1T-PtTe2, -1% biaxial strain in the (0001) plane by revTPSS -> average volume per atom 24.6 Å3/atom [experiment: unstrained PtTe2 (P-3m1): volume = 24.43 Å³/atom (diffraction)]
NiAuSn8 (C222), -3% biaxial strain in the (001) plane, other dimensions held by LAK -> density of states within about 0.2 eV of the Fermi energy 0.326 states/eV per atom
BeCdSnO4 (P-421m) by PBEsol -> electron band mass 0.12 m0
Sc3CoIn2 (P4/mmm), at 5 GPa by WC -> net spin moment 0.01 μB/atom
ordered CoPSe0.75S0.25 (R3) by HSE06 -> average volume per atom 14.0 Å3/atom
Co3CuAl4 (P4/mmm) by r²SCAN -> density of states within about 0.2 eV of the Fermi energy 0.354 states/eV per atom
Ru4CoPt3Al8 (I4/mmm) by PBEsol -> density of states within about 0.4 eV of the Fermi energy 0.194 states/eV per atom
C4H6N6O3 (C2/c), at 1 GPa by DD-RSH-CAM -> calculated energy gap 5.33 eV
Ta6W (C2/m), +1.5% biaxial strain in the (010) plane by r²SCAN -> unit cell dimension a 10.57 Å, lattice parameter b 3.213 Å, unit-cell edge length c 7.494 Å, D_calc 16.73 g/cm³, mean distance to the closest neighbouring atom 2.810 Å, shortest bond length from W to its first coordination sphere 2.787 Å
La2MoO6 (I-42m), at 12 GPa by r²SCAN -> unit cell dimension a 4.106 Å, unit-cell edge length c 16.08 Å, D_calc 5.754 g/cm³, mean distance to the closest neighbouring atom 2.018 Å, shortest bond length from O to its first coordination sphere 1.752 Å, longest O–X distance (X = first-shell neighbor) 2.351 Å [experiment: La2MoO6 (I-42m) at ambient pressure: a = 4.089, c = 15.99 Å (diffraction)]
C14H16Cl2N2O6 (P-1), at 1 GPa by DD-RSH-CAM -> calculated smallest valence-to-conduction band gap at the same k-point 4.165 eV
SrPd4O8 (R-3m), +1.5% biaxial strain in the (0001) plane by PBEsol (remark: doubtful: the average over energy may be far from the value at the Fermi level itself, and can even change the other way) -> density of states within about 0.4 eV of the Fermi energy 0.774 states/eV per atom
ordered Ga0.2Al0.8As0.2Sb0.8 (Imm2), at 2 GPa by revTPSS -> electron band mass 0.13 m0
ordered Zn0.4Mg0.6S0.8Se0.2 (R3m) by PBEsol -> electron band mass 0.20 m0
Ca2IrGaO6 (C2/m) by BLYP (remark: doubtful: it includes the strain energy of another functional's geometry) -> ΔHf -2.05 eV/atom
YSc2As3 (I4/mmm), on the lattice of YSc2Sb3 by PBEsol -> B0 34 GPa